Calculated properties

When α-gadolinium dicarbide is calculated with HSE06+D3, the energy of formation is -0.22 eV per atom. Experimentally, it has a formation enthalpy of -25 kcal/mol (298 K).
When thallium bismuth disulfide (TlBiS2) in R-3m (after r2SCAN+rVV10 structural relaxation) is calculated with HSE06, the calculated band gap is 0.85 eV. As measured, it has a band gap of 0.4 eV.
We ran revPBE+D3 on Mn3Sn in P63/mmc and found that its energy of formation is 0.02 eV per atom.
When cubic zirconium tungstate in P2_13 is calculated with PBE0, the lattice constant a is 9.199 Å. In the lab, it shows a = 9.155 Å (diffraction).
We ran LAK on rock-salt tantalum monocarbide in Fm-3m and found that its bulk modulus is 336 GPa. As measured, TaC (Fm-3m) has a bulk modulus of 344 GPa (room-temperature experiment of Brown et al. 1966).
When C15 HfZn2 in Fd-3m is calculated with r2SCANh, the lattice constant a is 7.302 Å. In experiments on it, a = 7.32 Å (diffraction).
When rubidium tetrachloroaurate(III) (RbAuCl4) in C2/c is calculated with vdW-DF-cx, the calculated band gap is 1.92 eV. Experiment gives it an optical gap of 2.37 eV (layered ABX4 type, monoclinic, powder absorption spectroscopy).
When chalcopyrite cadmium silicon diphosphide (r²SCAN-relaxed geometry) is calculated with PBE0, the calculated least direct gap is 2.66 eV. Experiment gives it a smallest direct gap of 2.65 eV (chalcopyrite, 293 K, thermoreflectance).
We ran vdW-DF-cx on CuAl2-type Zr2Ni and found that its longitudinal speed of sound is 4.63 km/s, its transverse speed of sound is 1.78 km/s and its Debye temperature is 226 K. When it is measured, the longitudinal speed of sound is 4.3 km/s (tetragonal CuAl2-type, 300 K, ultrasonic sound velocity), the transverse speed of sound is 1.801 km/s (tetragonal CuAl2-type, 300 K, ultrasonic sound velocity) and the Debye temperature is 221 K (calorimetric, ac calorimetry).
We ran AM05 on AlB2-type scandium diboride in P6/mmm and found that its isotropic shear modulus is 206 GPa, its isotropic Young's modulus is 461 GPa, its isotropic Poisson's ratio is 0.118, its elastic constant C11 is 519 GPa, its elastic constant C12 is 50.3 GPa and its elastic constant C13 is 74.1 GPa. In the lab, ScB2 (P6/mmm) shows a Young's modulus of 480 GPa (experiment quoted from Levchenko et al.).
When dipotassium trimolybdate (K2Mo3O10) in C2/c is calculated with PBE+D3, the volume is 16.4 Å³ per atom. Measurements on K2Mo3O10 (C2/c) find a volume of 16.02 Å³/atom (diffraction).
When Sm4GaSbS9 in Aea2 is calculated with GGA-PBEsol, the energy of formation is -1.60 eV per atom.
We ran B3LYP on LaTi2Al20 in Fd-3m and found that its net moment is 0.00 μB per atom.
We ran revTPSS on Ba5Nb4O15 in P-3m1 and found that its volume is 14.3 Å³ per atom. As measured, Ba5Nb4O15 (P-3m1) has a volume of 14.28 Å³/atom (298 K, diffraction).
We ran optB86b-vdW on orthorhombic strontium dihydride and found that its lattice constant a is 6.299 Å, its lattice constant b is 3.825 Å and its lattice constant c is 7.265 Å. In the lab, it shows a = 6.382, b = 3.874, c = 7.322 Å (powder X-ray diffraction, on the paper's own axes).
When cubic boron monoarsenide in F-43m is calculated with r2SCAN0, the TO phonon at Γ is 729 cm⁻¹. When it is measured, the zone-centre TO phonon is 704 cm⁻¹ (zincblende, 11B-dominated mode in natural-isotope BAs, no LO-TO splitting observed, Raman spectroscopy).